Computed values

We ran PBEsol on rock-salt BaTe (Fm-3m) and found that its mean atomic volume is 41.9 Å³/atom. When it is measured, the volume is 42.62 Å³/atom (diffraction).
We ran r2SCAN on Cd2Sc (P6/mmm) and found that its mean atomic volume is 21.6 Å³/atom.
We ran HSE06 on Bi3Ga2In (I-4m2) (remark: doubtful: it includes the strain energy of another functional's geometry) and found that its formation energy per atom is -0.04 eV atom⁻¹.
We ran r2SCAN on Rh3YLa2C6 (C2) and found that its volumetric mass density is 7.129 g/cm^3, its nearest-neighbor distance averaged over all atoms is 1.887 Å, its a is 8.834 Å, its cell length b is 6.638 Å, its c is 5.975 Å and its conventional unit-cell parameter β is 96.38 degrees.
We ran PBEsol on Mg4Cs2Se3S (Amm2) and found that its volumetric mass density is 3.560 g/cm^3, its nearest-neighbor distance averaged over all atoms is 2.812 Å, its a is 6.311 Å, its cell length b is 6.324 Å, its c is 14.77 Å and its mean Mg-site bond distance (CN = 4) is 2.656 Å.
When TeS2 (R-3m) (-2% biaxial strain in the (0001) plane) is calculated with HSE06+D3, the minimum optical phonon frequency ω_min at the Γ point (imaginary modes negative) is -53.02 1/cm.
We ran OFR2 on AlScYIn (F-43m) and found that its formation energy per atom is -0.46 eV atom⁻¹.
We ran HSE06 on V2HfC2N (P3m1) (remark: doubtful: it includes the strain energy of another functional's geometry) and found that its formation energy per atom is -0.87 eV atom⁻¹.